Simulation summary

[r²SCAN] Ge3Si3N8 (space group Pm), neutral Si vacancy (V_Si) (site 2 of 3), 42-atom supercell, elemental reference states (remark: doubtful: it includes the strain energy of another functional's geometry): formation energy = 11.37 eV
[PBE+D3(BJ)] Hf3S5Se (space group P3m1), substitutional Sb on the S site (Sb_S) (site 5 of 5), on 1 of 20 sublattice sites: unit cell dimension a = 3.617 angstrom, c-axis length = 17.68 angstrom, average bond length at the dopant site (3 nearest neighbors) = 2.930 angstrom, atomic volume change ΔΩ/Ω0 = 1.193 %
[LDA] HfZrAl (space group Ima2), neutral Zr vacancy (V_Zr), 24-atom supercell, elemental reference states: formation energy = 3.16 eV
[GGA-PBEsol] orthorhombic caesium lead bromide (space group Pnma), (010)-oriented surface, 4.5-Å-thick slab: IP = 6.36 eV [experimental value: CsPbBr3 (Pnma): ionisation energy 5.8 eV (film)]
[GGA-PBE] In4Al2P3As3 (space group Cm): calculated bandgap energy = 0.40 eV
[GGA-PBEsol] MnP-type PdSi (space group Pnma), (100) surface, 8.3 Å film: vacuum work function = 4.94 eV
[PBEsol+D3(BJ)] GeC3O8 (space group C2), substitutional Sb on the C site (Sb_C) (site 2 of 2), on 1 of 6 sublattice sites: cell spin magnetic moment = 1 Bohr magnetons, highest spin moment of any atom = 0.169 Bohr magnetons
[GGA-PBEsol] HfTi2NbN4 (space group C2/m): average DOS within approximately ±0.4 eV of the Fermi level = 0.389 states/eV per atom